Formula; Space group; Case; measured; Method; Remark; Result
C10H8I2N2Pt; C2/c; at p = 0.5 GPa; -; rVV10; -; calculated E_g (direct) 1.463 eV
Li4CrFe3O8; P2/m; -1.6% (001) biaxial strain; -; GGA-PBEsol; -; "electronic density of states near the Fermi level (within about 0.4 eV) 0.517 states/eV per atom; electron spin polarization in an energy window around E_F -53.74 %; largest atomic spin magnetic moment 2.546 μ_B"
C5H3IN2O2; P1; at p = 4 GPa; -; HSE06+D3; -; "threshold energy for strong absorption (10 per micrometer) 2.440 eV; spectral reflectance at 589 nm 16.15 %; refractive index at 589 nm 2.344; absorption index k at 589 nm 0.012; refractive index at 193 nm 2.002; absorption index k at 193 nm 0.496"
InBiS2; R-3m; +2.4% (0001) biaxial strain, out-of-plane dimension fixed; -; r²SCAN+rVV10; -; calculated energy band gap 0.00 eV
MgCu2SiSSe3; Cm; +1.6% biaxial strain in the (001) plane, other dimensions held; -; SCAN+rVV10; -; calculated energy band gap 1.21 eV
powellite (CaMoO4); -; -; volume = 12.99 Å³/atom (298 K, diffraction); GGA-PBEsol; -; atomic volume 12.7 Å3/atom
Y2TaNbPb2; P-4m2; -; -; HSE03; -; electronic density of states near the Fermi level (within about 0.2 eV) 0.814 states/eV per atom
RbLiTiF6; P312; -; -; PET-MAD-S 1.6 (machine-learned potential); -; "elastic modulus C44 15.26 GPa; Poisson's ratio ν_H in the Hill approximation 0.300; longitudinal wave velocity of the polycrystalline aggregate 4.019 km/s; transverse acoustic velocity v_T in polycrystalline form 2.147 km/s; Debye temperature derived from elastic moduli 284.4 K"
Ti3PtS8; R-3m; at p = 3 GPa; -; vdW-DF-cx; doubtful: the gap is so narrow that the bands may be crossed or inverted; calculated energy band gap 0.05 eV
BaCaRuGaO6; F-43m; -; -; GGA-PBEsol; not the ground state; atomic volume 11.9 Å3/atom
C2H6Br5SeTa; Cmc21; -; -; rVV10; -; atomic volume 19.6 Å3/atom
CdHgSSe; P3m1; -2.4% (0001) biaxial strain; -; AM05; without LO-TO splitting; maximum zone-center phonon frequency (no LO-TO splitting) 257 cm⁻¹
ZrV3S5Te3; P3m1; -; -; rev-vdW-DF2; -; enthalpy of formation -0.82 eV atom⁻¹
α-TiCl3; -; lattice parameters set to VCl3 values; -; HSE; -; largest atomic spin magnetic moment 0.887 μ_B
SiC; P3m1; +2% (11-20) biaxial strain; "unstrained SiC (6H, P63mc): hole mass = 1 m_e (single overall value); unstrained SiC (cubic, F-43m): smallest direct gap = 6.0 eV (300 K)"; HSE; -; "calculated E_g (direct) 3.715 eV; hole effective mass (harmonic mean over directions) 0.561 m0"
rock-salt YSe; Fm-3m; -; -; GGA-PBEsol; -; "elastic modulus C44 14.91 GPa; Poisson's ratio ν_H in the Hill approximation 0.319; longitudinal wave velocity of the polycrystalline aggregate 4.735 km/s; transverse acoustic velocity v_T in polycrystalline form 2.441 km/s; Debye temperature derived from elastic moduli 285.9 K"
Pb3Sn3SSe5; P3m1; -; -; PET-OMat-S (machine-learned potential); -; enthalpy of formation -0.50 eV atom⁻¹
NaCdCl3; R-3; -; -; MACE-MPA-0 (machine-learned potential); -; atomic volume 25.9 Å3/atom
Pt5Sn2; P4/mmm; under uniaxial strain of +2% in the [110] direction; -; SG4; -; atomic volume 17.4 Å3/atom
Ti3Si; Pm-3n; -; -; PBEsol+DMFT; -; "largest persistent d-electron local moment in the paramagnet 0.238 μ_B; maximum instantaneous local moment of a d shell 1.662 μ_B; ratio of the quasiparticle effective mass to the band mass 1.242"
SrFe2Se6; P-31m; at p = 0.5 GPa; -; HSE; -; calculated energy band gap 0.00 eV
BaSiO3; R-3m; +1.5% (0001) biaxial strain; -; CHGNet 0.3.0 (machine-learned potential); -; "strain energy 4.597 meV/atom; half-trace of the in-plane stress tensor (compression negative) 3.988 GPa"
Fe2In; P-3m1; lattice parameters set to Fe2Al values; -; r²SCAN; -; "elastic modulus C12 212.2 GPa; elastic modulus C13 160.7 GPa; elastic modulus C33 540.7 GPa; elastic modulus C44 92.62 GPa; largest atomic spin magnetic moment 2.546 μ_B; Poisson's ratio ν_H in the Hill approximation 0.343"
Lu8O8H7F; R3m; at p = 20 GPa; -; GGA-PBEsol; -; atomic volume 10.3 Å3/atom